Within DFT (PBEsol), BiLi₂RbBr₃Cl₃ (P1) is found to have a volume of 31 Å³ per atom.
Within OFR2, ruthenium sesquisilicide (P3̄m1) is found to have a volume of 14 Å³ per atom. When Ru2Si3 (P-4c2) is measured, the volume is 13.47 Å³/atom (diffraction).